RbSnI3 (Pnma): theory against experiment

### Volume
| source | value | notes |
|---|---|---|
| r2SCAN | 44.85 Å³/atom | calculated |
| PBE | 44.93 Å³/atom | calculated |
| measured | 41.84 Å³/atom | diffraction |